1. RhNiLaB2C (space group I-4m2): r²SCAN colour CIELAB (L*) 76, colour CIELAB (a*) 0.00, colour CIELAB (b*) -2, colour CIELAB (C*) 2
2. MnRhP (space group P-62m): r²SCAN magnetic moment 0.00 μB per atom; vs observed: saturation moment per atom 1 μB (4.2 K, magnetization)
3. RbLuCuTe3 (space group Cmcm): r²SCAN+rVV10 interband ε2 (3 eV) 3.5, interband ε2 (5 eV) 5.6
4. SnAgCa (space group P-6m2): r²SCAN (remark: metallic, and in good metals electrons carry most of the heat) bulk over shear modulus 1.61, longitudinal sound speed 4.01 km/s, transverse sound speed 2.34 km/s, mean sound speed 2.59 km/s, Debye temperature 266 K, minimum lattice thermal conductivity 0.57 W/(m K)